Simulation summary

formula; space group; system; theory; result; experiment
cubic Tl2AgRhCl6; Fm-3m; -; HSE06; calculated direct band gap 2.181 eV; -
monoclinic Pb2YNbO6; C2/m; +1.6% biaxial strain parallel to (001); HSE06; "calculated direct band gap 3.265 eV; total energy per atom referenced to zero strain 4.402 meV/atom; direction-averaged in-plane stress σ_ip (positive for tension) 3.160 GPa"; -
BaLuAgS3; Cmcm; -1% biaxial strain in the (001) plane; HSE06; calculated direct band gap 2.784 eV; -
cubic La3Cu3Sb4; I-43d; -; PBE0; "calculated direct band gap 1.160 eV; median photon energy of the optical transitions 3.336 eV"; -
rhombohedral Na4ZnP2; R-3m; using the Na4ZnAs2 cell parameters; HSE06; calculated direct band gap 1.526 eV; -
ZnSnAsP; I212121; +3.6% uniaxial strain along [100], other dimensions held; evGW@r2SCAN; calculated direct band gap 0.895 eV; -
tetragonal tungsten(VI) oxide; P-421m; [001] axis strained by -2.4%, remaining dimensions unchanged; optB88-vdW; calculated direct band gap 1.290 eV; unstrained WO3 (P21/c): smallest direct gap = 3.5 eV (direct optical gap, photoelectrochemical)
orthorhombic MgZnNa4Si2Se8; Amm2; -; r2SCAN; calculated direct band gap 1.642 eV; -
rock-salt RbF; Fm-3m; -2% uniaxial strain along [110]; GW (G0W0 from PBEsol); calculated direct band gap 9.206 eV; unstrained RbF (rock salt, Fm-3m): band gap = 10.3 eV (mostly low-temperature values)
trigonal Fr3RbK2Bi2; P3m1; -; HSE06; calculated direct band gap 0.271 eV; -
tetragonal Mg2CuGaSe4; I-4; at p = 6 GPa; HSE06; "calculated direct band gap 2.613 eV; direction-averaged hole mass m_h (harmonic mean) 0.477 m0"; -
monoclinic C4H4N6S2; C2/c; at p = 2 GPa; rVV10; calculated direct band gap 3.231 eV; -
monoclinic strontium aluminum niobate; C2/m; -; LDA; calculated direct band gap 3.072 eV; -
orthorhombic CI3F; Pnma; using the CBr3F cell parameters; PBEsol0; calculated direct band gap 3.254 eV; -
tetragonal BaZrN2; P4/nmm; +3% [001] uniaxial strain; HSE06; "calculated direct band gap 2.193 eV; direction-averaged hole mass m_h (harmonic mean) 0.533 m0; total energy per atom referenced to zero strain 4.383 meV/atom; uniaxial stress (tension positive) 2.557 GPa"; unstrained BaZrN2 (P4/nmm): smallest direct gap = 1.99 eV (298 K, diffuse reflectance)
orthorhombic Ti2N2S; Cmc21; +2% [001] uniaxial strain; GW (G0W0 from r2SCAN); calculated direct band gap 2.782 eV; -
cubic KYHfTiO6; F-43m; -; QSGW; calculated direct band gap 4.863 eV; -
orthorhombic Ca3SiO; Imma; +1% [100] uniaxial strain; HSEsol; calculated direct band gap 0.525 eV; unstrained Ca3SiO (Imma): band gap = 0.87 eV (powder, diffuse reflectance)
HgAl2Po4; I-4; +3% biaxial strain in the (001) plane, other dimensions held; PBEsol; calculated direct band gap 0.198 eV; -
triclinic C7H5NO5; P-1; -; r2SCAN+D4; calculated direct band gap 2.736 eV; -
CaInAsSe; R3m; -; r2SCAN; calculated direct band gap 0.770 eV; -
B4 magnesium sulfide; -; -; TM; calculated direct band gap 3.693 eV; -
Al7PAs2Sb4; R3m; -; GW (G0W0 from r2SCAN); calculated direct band gap 1.340 eV; -
monoclinic C5H5NO3S; P21/c; at p = 3 GPa; HSE03; calculated direct band gap 4.014 eV; -
orthorhombic BaCaCdAs2; Cmc21; -; LAK; calculated direct band gap 1.434 eV; -
orthorhombic Ca2GeSb2; Cmc21; -; AK13; calculated direct band gap 0.878 eV; -
rhombohedral Na3VSSe3; R3m; -; HSE12s; "calculated direct band gap 2.932 eV; isotropic shear modulus μ (Hill approximation) 3.44 GPa; polycrystalline Young's modulus (Hill) 9.12 GPa; C11 12.38 GPa; C12 4.88 GPa; C13 7.90 GPa"; -
hexagonal NaScAsH; P63mc; using the NaAlAsH cell parameters; EV93; calculated direct band gap 2.047 eV; -
KTlO; C2/m; -; LDA; calculated direct band gap 1.610 eV; -
tetragonal SrSb4O6Br2; I4/mmm; -1.5% biaxial strain parallel to (001); HISS+SOC; calculated direct band gap 2.127 eV; -
triclinic RbAuS2O8; P-1; -; LDA; calculated direct band gap 2.054 eV; -
triclinic CF5NS2; P-1; -; TASK; calculated direct band gap 4.431 eV; -